Calculated properties

BeCdSn2As4 [I-42m] by Meep, on r2SCAN+rVV10 with the gap of HSE06 => wire-grid extinction ratio at 365 nm 23.9 dB, wire-grid transmittance at 365 nm 67 %
Sc2SiSe [Cmcm] by G0W0@r2SCAN => lifetime of electrons at 2 eV by G0W0 3.1 fs, inelastic mean free path of electrons at 2 eV by G0W0 0.7 nm, inelastic mean free path of electrons at 5 eV by G0W0 0.4 nm, lifetime of holes at 2 eV by G0W0 6.8 fs, inelastic mean free path of holes at 2 eV by G0W0 2.68 nm
Ge [Fm-3m], no spin by r2SCAN meta-GGA => density 6.34 g/cm³, cohesive energy 3.30 eV/atom, states at Fermi level 0.43 per eV per atom; vs experiment: Ge (Fd-3m): cohesive energy 376.6 kJ/mol (enthalpy of atomization); Ge (fcc, Fd-3m): density 5.32 g/cm³ (293 K)
calcium lutetium ruthenium oxide Ca2LuRuO6 [P2_1/c] by r2SCAN meta-GGA => bulk modulus 160 GPa
zirconium tin nitride Zr5Sn3N [P6_3/mcm] by r2SCAN meta-GGA => phonon-limited resistivity at 300 K along the best direction in r2SCAN 52.10 μΩ cm, ratio of the highest to the lowest resistivity by direction in r2SCAN 2.08, phonon-limited resistivity at 77 K by Ziman's formula 12.87 μΩ cm, rise of the phonon-limited resistivity with temperature at 300 K in r2SCAN 0.366 % per K, Drude lifetime of the electrons at 300 K in r2SCAN 9.9 fs, plasma energy in r2SCAN 2.50 eV
Nb2SrKO6F [Ima2], temperature: 300 by HSE06 hybrid DFT => lattice thermal conductivity along c at 300 K by the Boltzmann equation in HSE06 1.71 W/(m K)
ThNCl [P4/nmm] by r2SCAN+rVV10 => shear modulus 48 GPa, Young's modulus 124 GPa
strontium tantalum oxide Sr2Ta2O7 [Cmcm] by HSE06 hybrid DFT => computed least direct gap 4.50 eV, density 7.00 g/cm³, energy above competing phases -21 meV/atom; vs experiment: band gap 4.6 eV
raspite-type WPbO4 by r2SCAN+rVV10 => density 8.50 g/cm³, energy above competing phases -73 meV/atom, cohesive energy 5.90 eV/atom; vs experiment: density 8.517 g/cm³ (raspite, calculated from X-ray cell)
TiMoP3O12 [R3c] by HSE06 hybrid DFT => computed least direct gap 1.55 eV
Tb2TeS2 [Pnma], (111) surface by r2SCAN meta-GGA => surface energy 0.60 J/m2
yttrium magnesium nitride Y2MgN [P6_3/mmc] by r2SCAN meta-GGA (remark: the magnetic order is undecided) => net moment 0.26 μB/atom